Simulation summary

Task: estimate the r²SCAN result for HfTiN [P4/nmm].
Answer: bulk elastic modulus 199 GPa

Task: estimate the HSE result for Rb2Pb3Te5 [C2/m].
Answer: computed lowest direct bandgap 0.319 eV

Q: What does HSE give for Li4MnPd5 [P4/mmm] (remark: not the ground state)?
A: The volume per atom is 13.7 Å3/atom.

Task: estimate the GGA-PBEsol result for MnTaO4 [P2/c].
Answer: volume per atom 10.8 Å3/atom

Q: What does AM05 give for KLa2MnO5 [Immm] (spins parallel)?
A: The computed band gap is 0.00 eV.

Q: What does HSE give for LaZrN2 [R-3m]?
A: The computed band gap is 0.00 eV.

Task: estimate the GGA-PBEsol result for Ni2Ru3 [Immm] (remark: without LO-TO splitting).
Answer: highest phonon wavenumber at q = 0 (without LO–TO splitting) 248 1/cm

Q: What does DFT-LDA give for MgTiHgGa [Pmmm]?
A: The ΔEf is -0.31 eV/atom.

Task: estimate the PET-OMAD-S (machine-learned potential) result for In5P2Bi2Sb [C2] ((001) in-plane biaxial strain of +0.75%).
Answer: volume per atom 31.8 Å3/atom

Task: estimate the r²SCAN+D3(BJ) result for Rb2KCu3Bi2 [R-3m] (remark: doubtful).
Answer: electron effective mass m* 0.23 m_0

Task: estimate the r²SCAN result for Ti2TaAl3 [Cmmm].
Answer: mean density of states in a window of roughly ±0.2 eV centred on EF 0.597 states/eV per atom

Q: What does r²SCAN give for CoPt3Ni3 [Imm2] (at the lattice parameters of CoAu3Ni3)?
A: The magnetic moment per atom is 0.81 μB per atom.

Q: What does DFT-LDA give for PbSn2S3 [P-3m1]?
A: The computed band gap is 0.00 eV.

Task: estimate the DFT-LDA result for TaWCo9Cu [R3m] (remark: doubtful: it includes the strain energy of another functional's geometry).
Answer: ΔEf -0.02 eV/atom

Task: estimate the SevenNet-0 (machine-learned potential) result for Rh5PtNi4 [P3m1] (-3.6% uniaxial strain along [0001]).
Answer: elastic strain energy 13.43 meV/atom and uniaxial stress (tension positive) -8.851 GPa

Q: What does HSE give for PtAuNiGa [P4/nmm]?
A: The computed band gap is 0.00 eV.

Q: What does SCAN give for LaScCu2O4 [P-3m1]?
A: The computed band gap is 2.54 eV.

Q: What does r²SCAN give for LaAlWO6 [P312]?
A: The computed lowest direct bandgap is 3.510 eV.

Q: What does HSE give for PtSi2 [Pnnm] (on the lattice of PtGe2)?
A: The Debye temperature (elastic) is 366.5 K.

Task: estimate the PET-OMat-S (machine-learned potential) result for Y2MoO6 [Ccce] (remark: without LO-TO splitting).
Answer: highest phonon wavenumber at q = 0 (without LO–TO splitting) 797 1/cm

As measured, C8H6N2O2S4 (P-1) at ambient pressure has a volume of 12.81 Å³/atom (298 K, diffraction).
Task: estimate the HSE06+D3 result for C8H6N2O2S4 [P-1] (at 6 GPa).
Answer: volume per atom 9.9 Å3/atom

Task: estimate the HSE result for Al2Ga2S5Se [C2] ((001) in-plane biaxial strain of +1.5%).
Answer: unit-cell edge length a 10.85 Å, b-axis lattice constant 6.205 Å, length of lattice vector c 6.658 Å, mass density 3.886 g/cm3, mean NN distance 2.407 Å and distance from selenium to the closest atom in its first coordination shell 2.536 Å

Task: estimate the r²SCAN+D3(BJ) result for perfluoronaphthalene (C10F8).
Answer: lowest optical-branch frequency at the BZ center (negative for an imaginary mode) 23.39 1/cm

Task: estimate the PET-OMat-S+D3(BJ) (machine-learned potential) result for K2Sb2TeSe3 [P1].
Answer: volume per atom 33.4 Å3/atom